First-principles data

ordered In0.75Ga0.25Se (Pm, no. 6), under uniaxial strain of -2.4% in the [100] direction by PBE+D3(BJ) → mean electron effective mass 0.09 m_e
ordered Mg0.5Cd0.25Zn0.25O (Cm, no. 8) by DFT-PBEsol → computed band gap 0.70 eV
HfGeO4 (hafnium germanate) (P-42_1m, no. 113) by DFT-r2SCAN → mean electron effective mass 0.49 m_e
InGa3Sb4 (P3m1), -1.5% biaxial strain in the (0001) plane by DFT-PBEsol → strain normal to the (0001) plane 0.733 %
RuCoTiSi6 (Imm2, no. 44) by SevenNet-l3i5 (machine-learned potential) (remark: without LO-TO splitting) → highest zone-center phonon frequency 425 cm-1
LiCoF4 (P2_1/c, no. 14), under uniaxial strain of -1% in the [100] direction by DFT-PBE (remark: not the ground state) → largest spin moment on one atom 2.940 μB, energy relative to the unstrained cell 0.197 meV/atom, uniaxial stress, positive in tension -0.552 GPa; vs experiment: unstrained LiCoF4 (P21/c): ordered moment 3.62 μB (for Co, 2 K, neutron powder diffraction)
Fe3O4 (iron(II,III) oxide) (Fd-3m, no. 227) by DFT-PBEsol → formation energy -1.21 eV/atom; vs experiment: formation enthalpy -1118.4 kJ/mol
Sr2CeWS6 (P4/mmm, no. 123) by DFT-r2SCAN → computed band gap 0.00 eV
monoclinic sodium carbonate, (001) biaxial strain, ε = -1.2% by DFT-PBE → volume 11.8 Å³/atom; vs experiment: unstrained Na2CO3 (C2/m): volume 11.56 Å³/atom (295 K, diffraction)
La2FeAlO6 (R-3) by DFT-r2SCAN → computed band gap 1.53 eV
cristobalite-like boron phosphate, under uniaxial strain of +1% in the [100] direction by DFT-PBE → volume 11.1 Å³/atom; vs experiment: unstrained BPO4 (I-4): volume 10.38 Å³/atom (diffraction)
YNbO4 (yttrium niobate) (P2/c, no. 13), input structure: Pc, No. 7 by PBE0@PBE → computed smallest direct gap 6.463 eV; vs experiment: YNbO4 (C2/c): optical gap 4.3 eV (luminescence excitation spectrum)
CsCl-type nitinol by PW91 → density of states within about 0.2 eV of the Fermi level 1.389 states/eV per atom, mean Fermi velocity 3.389 10⁵ m/s
YScInN3 (P3m1), +3.6% shear strain between [11-20] and [0001] by DFT-PBEsol (remark: doubtful) → mean electron effective mass 0.49 m_e
CoAg3 (R-3m) by MACE-MPA-0 (machine-learned potential) → volume 16.4 Å³/atom
ordered TiSi0.5Ge0.5 (P-6m2, no. 187), (0001) biaxial strain, ε = -2.4% by DFT-PBEsol → lattice constant a 3.393 Å, lattice constant c 6.659 Å, density 4.915 g/cm³, mean distance to the nearest neighbour 2.558 Å, shortest distance from Ti to its first shell of neighbours 2.546 Å, longest distance from Ti to its first shell of neighbours 2.596 Å
Bi2Se3O10 (C2/c, no. 15), (001) biaxial strain, ε = -2.4% by DFT-PBE → energy relative to the unstrained cell 3.893 meV/atom, mean in-plane stress, positive in tension -1.383 GPa
Ca2FeVO6 (P4/mmm) by DFT-PBEsol → net magnetic moment 0.26 μB/atom
GaBP2 (R3m), -0.8% biaxial strain in the (0001) plane by DFT-PBE → mean electron effective mass 0.32 m_e
VZrPTe2, sheet by DFT-PBEsol (remark: doubtful) → electron affinity 4.62 eV
VPdGe (P4/nmm) by PET-MAD-S 1.6 (machine-learned potential) → lowest optical phonon at the zone centre (negative if imaginary) 88.32 cm⁻¹
WReO6 (Pmma, no. 51) by DFT-PBEsol → volume 13.4 Å³/atom
TiIrCo2 (P4/mmm, no. 123) by DFT-r2SCAN → volume 12.3 Å³/atom
ordered Rb0.5Li0.5SrCl3 (P4/mmm, no. 123), external pressure of 3 GPa by PET-MAD-S 1.6 (machine-learned potential) → volume 32.2 Å³/atom
Cs2PdBr4 (P4/mmm) by DFT-PBEsol → formation energy -1.34 eV/atom
Sc2YN3 (Immm, no. 71) by DFT-PBEsol → computed band gap 0.00 eV
CaTiO3 (calcium titanate) (R3m, no. 160) by DFT-PBEsol → volume 11.5 Å³/atom; vs experiment: CaTiO3 (Pnma): volume 11.18 Å³/atom (diffraction)
ordered Si0.5Ge0.5 (I-4m2, no. 119) by GFN1-xTB (tight binding) → volume 23.1 Å³/atom
ordered W0.25Mo0.75Se2 (P-6m2, no. 187), (0001) biaxial strain, ε = +1% by DFT (LDA) → computed band gap 0.69 eV
ordered Cd0.5Zn0.5O (P3m1, no. 156), (10-10) biaxial strain, ε = +0.75% by SevenNet-l3i5 (machine-learned potential) → energy relative to the unstrained cell 0.713 meV/atom, mean in-plane stress, positive in tension 1.044 GPa
AgYSe2 (P3m1, no. 156) by DFT-r2SCAN (remark: doubtful) → mean electron effective mass 0.91 m_e
ordered ZrTa0.5Nb0.5S2Se2, 2D sheet by DFT-r2SCAN (remark: doubtful) → work function 5.26 eV